Simulation summary

| compound | symmetry | system | theory | remark | result | expt. |
|---|---|---|---|---|---|---|
| MnP-type nickel monosilicide | Pnma | - | PBEsol | - | volume per atom 12 Å³ per atom | volume 12.10 Å³/atom (diffraction) |
| TiCoPtAl | R3m | - | HSE12s | - | theoretical maximum gap around the Fermi energy 0.475 eV; theoretical energy gap between occupied and unoccupied states 0.475 eV; largest single-site spin moment (m_max) 1.951 μ_B | - |
| MgNi4P2(11-20) slab | R-3m | 5.6 Å film | HSE06 | - | work function φ 4.6 eV | - |
| RbKScSbTe4 | P2/m | - | HSE06 | doubtful | directional harmonic mean hole mass ⟨1/mh*⟩⁻¹ 0.322 m0 | - |
| In3BiTe4 | I4/mmm | V_Te (q = 0) center (next to 2 Bi and 4 In), 32-atom cell, from the pure elements | PBEsol | - | formation energy 1.2 eV | - |
| CaInB2O6 | R-3 | Ga substituting for In, 1 in 4 | HSE06 | - | density of states N(E) averaged over approximately EF ± 0.4 eV 0.342 states/eV per atom | - |
| RuPdO4 | Cmmm | - | PBEsol | - | frequency of the lowest Γ-point optical mode (negative values denote imaginary frequencies) -96.09 cm⁻¹ | - |
| tricopper silicide | - | thin film exposing the (0001) face, about 8 Å thick, with Au for the outermost Cu | BLYP | doubtful | work function φ 4.7 eV | - |